| Formula | Symmetry | Theory | Result | experiment |
|---|---|---|---|---|
| Ca2PtSn2 | C2/m, #12 | DFT (r2SCAN) | G 31.5 GPa; Young's modulus (Y) 80.8 GPa; transverse contraction ratio 0.28; calculated density 6.66 g/cm3; inverse volume compressibility 62.2 GPa; universal anisotropy index A^U 0.22 | - |
| Li3Ho3ZrS8 | R-3m, #166 | DFT (r2SCAN) | mn* parallel to the (001) plane 0.56 m0; electron mass parallel to the c-axis 1.1 m0 | - |
| triiron aluminide | P2/m, #10 | DFT (r2SCAN) | bare Drude plasma energy 5.68 eV; minimum unscreened plasma energy over polarizations 5.41 eV; energy of the lowest-lying plasmon 16.88 eV; −ε′/ε″ (633 nm) 0.20; absorptance averaged over the solar spectrum in the opaque limit 38 %; daylight transmission at 10 nm thickness 25 % | - |
| Rh2MoO6 | P-31m, #162 | DFT (r2SCAN) | volume per atom 10.4 Å3/atom | Rh2MoO6 (P42/mnm): volume = 10.68 Å³/atom (diffraction) |
| ScMg2Zr | P4/mmm | DFT (r2SCAN) | abs. cross section per particle volume (small sphere in water, 400–700 nm) 18 μm²/μm³; abs. cross section per particle volume (small sphere in water, 700–1350 nm) 4.8 μm²/μm³ | - |
| Nd6TcO12 | R-3, #148 | DFT (r2SCAN) | formation energy -3.22 eV atom⁻¹ | - |
| SrPt3In6 | P2_1/m, #11 | DFT (r2SCAN) | Sr 4d PDOS at EF (states/eV/Sr atom) 0.46; Pt 5d PDOS at EF (states/eV/Pt atom) 0.22; In 5s PDOS at EF (states/eV/In atom) 0.067; In 5p PDOS at EF (states/eV/In atom) 0.40 | - |
| CsUTaS6 | P312, #149 | r2SCAN+rVV10 shifted to the HSE06 gap | RI (long-wavelength limit) 2.54; electronic dielectric constant 6.45; index of refraction at 589 nm 3.20; Δn(λ → ∞) 0.377; birefringence (λ = 589 nm) 0.633; direct optical absorption onset E_onset at 1 μm⁻¹ 2.09 eV | - |
| TiRuIrIn | F-43m, #216 | DFT (r2SCAN) | reflectance dip wavelength 530 nm; reflectance at the dip minimum 50 % | - |
| Ra2YCu2CoO7 | Pmmm, #47 | r2SCAN+U | magnitude of the Cu spin magnetic moment with spin-orbit coupling 0.49 Bohr magnetons; magnitude of the Co spin magnetic moment with spin-orbit coupling 1.69 Bohr magnetons | - |
| Fr2PSe5 | P-1, #2 | r2SCAN+rVV10 | formation energy -0.75 eV atom⁻¹ | - |
| Sc2MgPd4In | P4/mmm, #123 | DFT (r2SCAN) | density of states at the Fermi level 0.53 per eV per atom | - |
| La6Co2N | C2/m, #12 | r2SCAN+rVV10 | volume per atom 28.8 Å3/atom | - |
| ordered Zr3In0.5Al0.5 | P4/mmm, #123 | DFT (r2SCAN) | Zr 4d orbital occupancy per atom 3.1; occupied Zr 4d band centre relative to EF -1.47 eV; In 5s orbital occupancy per atom 1.1; occupied In 5s band centre relative to EF -6.32 eV; In 5p orbital occupancy per atom 2.5; occupied In 5p band centre relative to EF -2.34 eV | - |
| Sc2Cr4Co3C3 | C2/c, #15 | DFT (r2SCAN) | Sc 3d PDOS at EF (states/eV/Sc atom) 0.31; Cr 3d PDOS at EF (states/eV/Cr atom) 0.97; Co 3d PDOS at EF (states/eV/Co atom) 0.93; C 2p PDOS at EF (states/eV/C atom) 0.092 | - |
| Nb12PtZn3 | Pmmm, #47 | DFT (r2SCAN) | Nb 4d orbital occupancy per atom 4.4; occupied Nb 4d band centre relative to EF -1.98 eV; Pt 5d orbital occupancy per atom 8.7; occupied Pt 5d band centre relative to EF -4.52 eV; Zn 3d orbital occupancy per atom 9.9; occupied Zn 3d band centre relative to EF -7.11 eV | - |